First-principles data

With PBE, we obtain for trigonal InGa<sub>3</sub>As<sub>2</sub>Sb<sub>2</sub> [P3m1, no. 156] a lattice constant a of 4.291 Å, a c of 14.24 Å, a crystal density of 5.247 g cm⁻³, an average distance from each atom to its closest neighbor of 2.599 Å, a smallest first-neighbour distance of gallium of 2.511 Å and a distance from gallium to the furthest atom in its first coordination sphere of 2.704 Å. Calculations on cubic iron platinum [Pm-3m, no. 221] (with the lattice vectors of FeCo) with LDA yield a magnetic moment of 1.03 μB/atom. In the lab, unstrained FePt (L1_0, P4/mmm) shows a saturation moment per atom of 1.7 μB (approximate value, magnetometry). Calculations on tetragonal MgMnS<sub>2</sub> [P-4m2, no. 115] with LDA yield a largest single-site spin moment (m<sub>max</sub>) of 4.343 μ_B. Calculations on cubic Sc<sub>2</sub>Ti<sub>2</sub>O<sub>7</sub> [Fd-3m, no. 227] with MACE-MPA-0 (machine-learned potential) yield a longitudinal acoustic velocity (polycrystalline average) of 8.825 km/s, an aggregate shear-wave velocity V<sub>S</sub> of 4.848 km/s and a Debye temperature from elastic constants of 725.6 K. With PBE, we obtain for rhombohedral Na<sub>2</sub>TaNbO<sub>6</sub> [R3, no. 146] a calculated direct band gap of 2.660 eV. With r2SCAN, we obtain for ZrMo3Fe3Si6 [Cmm2] (remark: not the ground state) a magnetic moment of 0.57 μB/atom. With r2SCAN+D3(BJ)+SOC, we obtain for La3Ir8Ag [R3m] (+1.5% biaxial strain in the (0001) plane) an electronic DOS in a window of about ±0.4 eV centered on the Fermi energy of 0.756 states/eV per atom. With PBE, we obtain for L12 Pt3In [Pm-3m] a crystal density of 17.51 g cm⁻³, an average distance from each atom to its closest neighbor of 2.863 Å, a lattice constant a of 4.049 Å and an average Pt-site bond length (12 nearest neighbors) of 2.863 Å. Measurements on it find a density of 18.33 g/cm³ (yixunite) and a = 3.988 Å (diffraction).